{"compound": "LaYCo4Au4As4", "space_group": "Pm", "system": "+2% uniaxial strain along [100]", "method": "LDA", "DOS near EF (about ±0.4 eV) [states/eV per atom]": 0.774, "spin polarisation near the Fermi level [%]": -7.20, "highest spin moment of any atom [Bohr magnetons]": 0.233}
{"compound": "La3ReO8", "space_group": "Cmcm", "system": "+3.38% shear strain between [010] and [100]", "method": "HSE06@PBE", "theoretical electronic band gap [eV]": 3.4}
{"compound": "CaCO3", "space_group": "Pnma", "system": "-1.6% biaxial strain in the (001) plane", "method": "HSE06@PBE", "theoretical electronic band gap [eV]": 6.9}
{"compound": "MnCoTe2S2", "space_group": "Pm, #6", "method": "PBE", "shortest S–neighbor distance in the first coordination shell [angstrom]": 2.275, "largest S–ligand distance in the first coordination shell [angstrom]": 2.787}
{"compound": "chalcopyrite magnesium silicon phosphide", "system": "-1.5% biaxial strain in the (001) plane", "method": "LDA", "CBM effective mass [m_e]": 0.34}
{"compound": "Cu12Sn3Sb", "space_group": "Pmm2, #25", "method": "MACE-MPA-0 (machine-learned potential)", "lowest zone-center optical phonon frequency (negative if imaginary) [1/cm]": 47.77}
{"compound": "PbTiO2S", "space_group": "Amm2, #38", "system": "at 4 GPa", "method": "PBE", "largest Ti–ligand distance in the first coordination shell [angstrom]": 1.793, "volume strain εV [%]": -4.766}
{"compound": "Y2InN3", "space_group": "C2/c, #15", "method": "PBE", "remark": "doubtful: it includes the strain energy of another functional's geometry", "formation enthalpy [eV per atom]": -1.0}
{"compound": "ZrSnSe4", "space_group": "P2/m", "method": "LDA", "mean atomic volume [A^3/atom]": 24}
{"compound": "alpha-molybdenum disilicide", "space_group": "I4/mmm, #139", "method": "CHGNet 0.3.0 (machine-learned potential)", "isotropic shear modulus μ (Hill approximation) [GPa]": 40.77, "polycrystalline Young's modulus (Hill) [GPa]": 115.1, "energy relative to the P6222 phase [meV per atom]": 26.17, "νH": 0.412, "longitudinal wave velocity of the polycrystalline aggregate [km/s]": 6.620, "polycrystalline transverse sound velocity [km/s]": 2.565, "experiment": "shear modulus = 191 GPa, Young's modulus = 421.69 GPa (293 K), Poisson's ratio = 0.17 (ceramic)"}
{"compound": "RhAg2Cu2Al5", "space_group": "Cm, #8", "method": "SevenNet-l3i5 (machine-learned potential)", "remark": "without LO-TO splitting", "highest Γ-point phonon frequency [1/cm]": 348}
{"compound": "CoCu", "space_group": "R-3m, #166", "method": "PBEsol", "lattice parameter a [angstrom]": 2.461, "unit-cell parameter c [angstrom]": 12.44, "crystal density [g/cc]": 9.353, "mean nearest-neighbour (NN) spacing [angstrom]": 2.461}
{"compound": "Mg3CuO4", "space_group": "Pm-3m", "method": "PBEsol", "lattice parameter a [angstrom]": 4.198, "crystal density [g/cc]": 4.498, "mean nearest-neighbour (NN) spacing [angstrom]": 2.099}
{"compound": "TaMoSe4", "system": "2D slab", "method": "LDA", "vacuum work function [eV]": 5.7}
{"compound": "CuPt-ordered GaAlAs2", "system": "+2% biaxial strain in the (0001) plane, other dimensions held", "method": "PW91", "strain energy Es [meV per atom]": 9.288, "avg. in-plane stress (+ = tension) [GPa]": 3.007}
{"compound": "SnPt2Se6", "space_group": "P-3m1, #164", "system": "+3% biaxial strain in the (0001) plane, other dimensions held", "method": "optB88-vdW", "theoretical electronic band gap [eV]": 0.0}
{"compound": "Hf2Ti3N5", "space_group": "R-3m, #166", "system": "+2% uniaxial strain along [0001], other dimensions held", "method": "PBEsol", "mean nearest-neighbour (NN) spacing [angstrom]": 2.167, "shortest Ti–neighbor distance in the first coordination shell [angstrom]": 2.133, "largest Ti–ligand distance in the first coordination shell [angstrom]": 2.179}
{"compound": "AlScO3", "space_group": "Pnma, #62", "method": "r²SCAN", "mean atomic volume [A^3/atom]": 11, "experiment": "volume = 9.30 Å³/atom (diffraction)"}
{"compound": "cubic ruthenium diselenide", "method": "PBEsol", "mean atomic volume [A^3/atom]": 17, "experiment": "volume = 17.41 Å³/atom (diffraction)"}
{"compound": "Ga3Al3Sb2N4", "space_group": "Cm", "method": "PBEsol", "crystal density [g/cc]": 5.438, "mean nearest-neighbour (NN) spacing [angstrom]": 2.061, "lattice parameter a [angstrom]": 5.988, "lattice constant b [angstrom]": 10.77, "unit-cell parameter c [angstrom]": 5.587, "conventional unit cell angle β [degrees]": 90.28}
{"compound": "ErNi2Si2", "space_group": "I4/mmm, #139", "system": "-1.5% biaxial strain in the (100) plane", "method": "PBEsol", "mean atomic volume [A^3/atom]": 14, "experiment": "unstrained ErNi2Si2 (I4/mmm): volume = 14.84 Å³/atom (295 K, diffraction)"}
{"compound": "NbMoSe4", "system": "2D slab", "method": "LDA+SOC", "vacuum work function [eV]": 5.8}
{"compound": "SrCaHfZrO6", "space_group": "F-43m, #216", "method": "PBEsol", "mean atomic volume [A^3/atom]": 14}
{"compound": "Pb5CdTe6", "space_group": "C2/m, #12", "system": "+4.5% uniaxial strain along [010]", "method": "PW91", "mean atomic volume [A^3/atom]": 35}